Ta-Mo-Ni-Al compound TaMoNiAl (F-43m) by vdW-DF-C09 (remark: without LO-TO splitting) → ω<sub>max</sub>(Γ) 314 cm^-1
Sn4Se5S3 (Pm) by vdW-DF2 (remark: without LO-TO splitting) → ω<sub>max</sub>(Γ) 267 cm^-1
scandium rhodium tin germanide Sc<sub>2</sub>Rh<sub>4</sub>SnGe (P4/nmm) by HSE06 hybrid DFT (remark: without LO-TO splitting) → ω<sub>max</sub>(Γ) 306 cm^-1
magnesium bismuth oxide MgBi<sub>2</sub>O<sub>6</sub> (P-31m) by DFT (PBEsol) (remark: without LO-TO splitting) → ω<sub>max</sub>(Γ) 550 cm^-1
aluminum ruthenium nickel carbide AlRuNi<sub>2</sub>C (P4/mmm) by PET-OMat-S (machine-learned potential) (remark: without LO-TO splitting) → ω<sub>max</sub>(Γ) 611 cm^-1
barium copper palladium silicide Ba<sub>4</sub>CuPdSi<sub>6</sub> (Fmm2) by SevenNet-0 (machine-learned potential) (remark: without LO-TO splitting) → ω<sub>max</sub>(Γ) 321 cm^-1
C<sub>18</sub>H<sub>4</sub>F<sub>4</sub>N<sub>4</sub>Te<sub>4</sub> (P-1) by rVV10 (remark: without LO-TO splitting) → ω<sub>max</sub>(Γ) 3122 cm^-1
Hf-Ir-Ga compound HfIrGa<sub>5</sub> (P4/mmm) by PET-MAD-S 1.6 (machine-learned potential) (remark: without LO-TO splitting) → ω<sub>max</sub>(Γ) 238 cm^-1
hexagonal K<sub>3</sub>Bi (P6<sub>3</sub>/mmc), at 4 GPa by DFT (PBEsol) (remark: without LO-TO splitting) → ω<sub>max</sub>(Γ) 167 cm^-1
strontium bismuth bromide Sr<sub>4</sub>BiBr<sub>5</sub> (C2/m) by PET-MAD-S 1.6 (machine-learned potential) (remark: without LO-TO splitting) → ω<sub>max</sub>(Γ) 152 cm^-1
platinum cobalt silicide Pt<sub>6</sub>CoSi<sub>7</sub> (P4/mmm) by r2SCAN meta-GGA (remark: without LO-TO splitting) → ω<sub>max</sub>(Γ) 404 cm^-1
La-Lu-Bi compound LaLuBi<sub>2</sub> (P4/mmm) by PET-OMat-S (machine-learned potential) (remark: without LO-TO splitting) → ω<sub>max</sub>(Γ) 135 cm^-1
SrBaSe2O8 (P-3m1) by DFT-LDA (remark: without LO-TO splitting) → ω<sub>max</sub>(Γ) 840 cm^-1
HfSiO4 (F-43m), +2.4% uniaxial strain along [110], other dimensions held by DFT (PBEsol) (remark: without LO-TO splitting) → ω<sub>max</sub>(Γ) 1025 cm^-1; vs measured: unstrained HfSiO4 (I41/amd): highest zone-centre phonon = 1018 cm⁻¹ (Raman spectroscopy)
tungsten carbide W<sub>3</sub>C<sub>2</sub> (Cmcm) by SevenNet-0 (machine-learned potential) (remark: without LO-TO splitting) → ω<sub>max</sub>(Γ) 587 cm^-1
Mg<sub>2</sub>In<sub>2</sub>S<sub>3</sub>Te<sub>2</sub> (P-3m1) by rev-vdW-DF2 (remark: without LO-TO splitting) → ω<sub>max</sub>(Γ) 370 cm^-1
TaMo<sub>2</sub>S<sub>5</sub>Te (P3m1) by rev-vdW-DF2 (remark: without LO-TO splitting) → ω<sub>max</sub>(Γ) 439 cm^-1
Y-Co-Pt compound Y<sub>2</sub>CoPt (P4/mmm) by HSE06 hybrid DFT (remark: without LO-TO splitting) → ω<sub>max</sub>(Γ) 189 cm^-1
Pt-Co compound Pt<sub>3</sub>Co<sub>7</sub> (Amm2) by EAM (force field) (remark: without LO-TO splitting) → ω<sub>max</sub>(Γ) 282 cm^-1
Ni-Zn-Cu compound NiZn<sub>2</sub>Cu<sub>4</sub> (R3m) by SevenNet-0 (machine-learned potential) (remark: without LO-TO splitting) → ω<sub>max</sub>(Γ) 264 cm^-1
LaInGeN<sub>2</sub>O<sub>2</sub> (P3m1) by MACE-MPA-0 (machine-learned potential) (remark: without LO-TO splitting) → ω<sub>max</sub>(Γ) 917 cm^-1
Sc<sub>4</sub>Bi<sub>2</sub>PSe (P4/mmm) by HSE06 hybrid DFT (remark: without LO-TO splitting) → ω<sub>max</sub>(Γ) 266 cm^-1
PbSnGePAs (P1) by PET-MAD-S 1.6 (machine-learned potential) (remark: without LO-TO splitting) → ω<sub>max</sub>(Γ) 311 cm^-1
Co-Ir-Ni-Ga compound Co<sub>2</sub>IrNi<sub>3</sub>Ga<sub>2</sub> (P-4m2) by SevenNet-l3i5 (machine-learned potential) (remark: without LO-TO splitting) → ω<sub>max</sub>(Γ) 245 cm^-1